Computed values

1. Gd3AlO6 (Cmc2_1, No. 36): r2SCAN bulk modulus B_0 147 GPa
2. CsNdCdTe3 (Cmcm, No. 63): r2SCAN+rVV10 average volume per atom 38 Å³ per atom [experiment: volume 38.20 Å³/atom (293 K, diffraction)]
3. LaNi2As2 (P4/nmm, No. 129): r2SCAN ρ_calc 7.92 g/cm³, E_compound − E_competing phases 10 meV atom⁻¹, cohesive energy (E_coh) 4.72 eV atom⁻¹, Fermi-level density of states 0.38 per eV per atom
4. YAl2N3 (Cmc2_1, No. 36): r2SCAN average volume per atom 12 Å³ per atom
5. LiAu7Al2 (I4/mmm, No. 139): HSE06 calculated band gap 0.0 eV
6. Na2ZrTeO6 (R-3, No. 148): r2SCAN net magnetic moment μ 0.0 μ_B/atom
7. Mg2ZnP2(0001) surface (P3m1, No. 156): r2SCAN surface energy 0.7 J m-2
8. Mg4O3(OH)2 (P-3m1, No. 164): HSE06 calculated lowest direct bandgap 6.23 eV